First-principles data

Calculations on ordered Mg0.5Zn0.5Te (No. 156) (ε_biax = +4.5% in the (11-20) plane) with PBEsol (remark: without LO-TO splitting) yield a highest Γ-point phonon frequency of 241 1/cm.
With SevenNet-0 (machine-learned potential), we obtain for SnCO4 (P2) (remark: without LO-TO splitting) a highest Γ-point phonon frequency of 1348 1/cm.
With PBEsol, we obtain for Zn2SeTe (P-4m2) (remark: without LO-TO splitting) a highest Γ-point phonon frequency of 195 1/cm.
With PET-OMat-S (machine-learned potential), we obtain for rutile TiO2 (P42/mnm) (+1.5% biaxial strain in the (001) plane, other dimensions held) (remark: without LO-TO splitting) a highest Γ-point phonon frequency of 733 1/cm. Experimentally, unstrained TiO2 (rutile, P42/mnm) has a highest zone-centre phonon of 826 cm⁻¹ (Raman).